CsYbI3 in Pnma was studied in HSE, where its calculated VBM–CBM gap equals 3.4 eV.
Within HSE, RbTl2TaS4 in I-42m is found to have a calculated VBM–CBM gap of 3.4 eV.
Within HSE, Li5CuS3 in Cccm is found to have a calculated VBM–CBM gap of 3.4 eV.
Within HSE, CsGaS2 in C2 is found to have a calculated VBM–CBM gap of 3.5 eV.
Within HSE, Pb2ZnF6 in Cmce is found to have a calculated VBM–CBM gap of 6.1 eV.
double perovskite Ba2CaTeO6 was studied in r2SCANh, where its calculated VBM–CBM gap equals 5.2 eV.
YFeCoSi2 in P4/nmm was studied in r²SCAN, where its calculated VBM–CBM gap equals 0.0 eV.
NaIrGe4 in I4/mcm (spin-unpolarized) was studied in r²SCAN, where its calculated VBM–CBM gap equals 0.0 eV.
Cs2Mn3O4 in Ibam was studied in r2SCAN+rVV10, where its calculated VBM–CBM gap equals 1.6 eV.
hulsite (Fe3O2(BO3)) was studied in r²SCAN, where its calculated VBM–CBM gap equals 0.0 eV.
Within HSE, kermesite (Sb2OS2) in P-1 is found to have a calculated VBM–CBM gap of 2.0 eV.
K2VAsO5 in Pma2 was studied in r²SCAN, where its calculated VBM–CBM gap equals 1.6 eV.
Within GGA-PBE, CrOsCu in P-3m1 is found to have a calculated VBM–CBM gap of 0.0 eV.
Mg2FeH4 in Cmcm was studied in r²SCAN, where its calculated VBM–CBM gap equals 1.2 eV.
Ti7B10N2 in R-3m was studied in GGA-PBE, where its calculated VBM–CBM gap equals 0.0 eV.
Within HSE, Na3VO4 in P-43m is found to have a calculated VBM–CBM gap of 5.6 eV.
Ag2GeTe3 in Cmc21 was studied in HSE, where its calculated VBM–CBM gap equals 0.7 eV. Experiment gives Ag2GeTe3 (phase not stated) a band gap of 0.25 eV (electrical).
Within r²SCAN, Cu4NiO5 in C2/m is found to have a calculated VBM–CBM gap of 0.6 eV.
Within GGA-PBE, TiFeB in P-62m is found to have a calculated VBM–CBM gap of 0.0 eV.
Within HSEsol, CaAl2Se4 in I422 is found to have a calculated VBM–CBM gap of 3.7 eV.
MnNi3C in Pm-3m was studied in GGA-PBE, where its calculated VBM–CBM gap equals 0.0 eV.
KSmSn in P4/nmm was studied in r²SCAN (remark: 4f levels left out), where its calculated VBM–CBM gap equals 0.3 eV.
alpha-PbO in P4/nmm was studied in HSE06+D3, where its calculated VBM–CBM gap equals 1.8 eV. In experiments on it, the band gap is 1.9 eV (litharge (α, tetragonal)).
Within HSE, HgSe in I41/acd is found to have a calculated VBM–CBM gap of 1.6 eV. When HgSe (F-43m) is measured, the band gap is 0.0 eV (zero-gap material).
Within r2SCANh, HfAuAl in F-43m is found to have a calculated VBM–CBM gap of 1.2 eV.
cubic perovskite AgNiF3 was studied in HSE06+D3, where its calculated VBM–CBM gap equals 3.6 eV.
xenotime YPO4 was studied in GGA-PBE, where its calculated VBM–CBM gap equals 5.9 eV. When it is measured, the band gap is 8.1 eV.
Within r²SCAN, V2O3 in C2/m is found to have a calculated VBM–CBM gap of 0.0 eV. In experiments on V2O3 (C2/c), the band gap is 0.6 eV (at an unstated temperature).
Within GW (G0W0 from HSE06), Rb2O in P42/mnm (start: HSE06) is found to have a calculated VBM–CBM gap of 2.3 eV.
TlAgP2S6 in C2 was studied in r2SCAN+rVV10, where its calculated VBM–CBM gap equals 0.5 eV.
Within r²SCAN, Cs2CaMoF6 in Fm-3m is found to have a calculated VBM–CBM gap of 0.9 eV.
Within r²SCAN, Zr4AlAs in P4/mcc is found to have a calculated VBM–CBM gap of 0.0 eV.